formula; space group; method; remark; result; measured
TiVO₄; #109; r2SCAN+U; the magnetic order is undecided; "largest atomic moment 0.82 μB; magnetisation 0.19 T; lead of parallel spins over the best other order 0.7 meV per magnetic atom"; -
Mg17Ni18RhO36; P-1; r2SCAN+U; -; "largest atomic moment 1.65 μB; magnetisation 0.00 T"; -
EuSc22HfTe12Se24; Pmm2; r2SCAN+rVV10; the magnetic order is undecided; "largest atomic moment 6.67 μB; magnetisation 0.05 T; lead of parallel spins over the best other order 0.0 meV per magnetic atom"; -
Ca₃NiMnO₆; #167; r2SCAN+U; the magnetic order is undecided; "largest atomic moment 2.58 μB; magnetisation 0.09 T; lead of parallel spins over the best other order -15 meV per magnetic atom"; ordered moment 2.2 μB (for Mn, neutron powder diffraction)